Simulation summary

Calculations on ReAg (No. 221) with r²SCAN+rVV10 yield a volume of 15.4 Å³/atom.
With DFT-PBE, we obtain for Co3AuSi6 (No. 166) a volume of 13.7 Å³/atom.
Measurements on unstrained FeCO3 (R-3c) find a volume of 9.75 Å³/atom (diffraction). With PET-OMat-S (machine-learned potential), we obtain for calcite-type iron carbonate (uniaxial [1-100] strain of +1.5%) a volume of 10.3 Å³/atom.
With MACE-MPA-0 (machine-learned potential), we obtain for TiYAl2O6 (No. 123) a volume of 9.9 Å³/atom.